VCs2Sb2 (space group Ibam)
functional: HSE06
computed band gap Eg: 1.1 eV

Mn2LaNF4 (space group I4_1/a)
functional: r2SCAN+U
computed band gap Eg: 1.9 eV

Pd2Th3O8 (space group I4/mmm)
functional: HSE06
computed band gap Eg: 2.5 eV

PtZnO3 (space group R-3)
functional: r²SCAN
computed band gap Eg: 2.0 eV

SnMg2P2Te (space group Cmc2_1)
functional: r2SCANh
computed band gap Eg: 1.2 eV

Re2GdSiC (space group Cmcm)
functional: r²SCAN
computed band gap Eg: 0.0 eV

Be2KCsO3 (space group C2/m)
functional: HSE06
computed band gap Eg: 3.5 eV

NiBrCl2 (space group P2/m)
functional: HSE06
computed band gap Eg: 1.5 eV

TaUBiO6 (space group Pc)
functional: r²SCAN
computed band gap Eg: 0.8 eV

Sn2Co6Mn3As (space group I4/mmm)
functional: r²SCAN
computed band gap Eg: 0.0 eV

Li3ScO3 (space group Pm-3m)
functional: GW (G₀W₀@r2SCAN)
computed band gap Eg: 4.1 eV

Co3GeSi2 (space group P2_1)
functional: r²SCAN
computed band gap Eg: 0.0 eV

Os2NaP2 (space group I4/mmm)
functional: r²SCAN
computed band gap Eg: 0.0 eV

HfMnF6 (space group Fm-3m)
functional: r²SCAN
computed band gap Eg: 4.3 eV

double perovskite MoMgSr2O6 (space group I4/m)
functional: DD-r2SCANH with spin-orbit coupling
computed band gap Eg: 4.3 eV
expt.: band gap = 2.7 eV (powder, diffuse reflectance)

AlSc3O6 (space group Pna2_1)
functional: HSE06
computed band gap Eg: 5.9 eV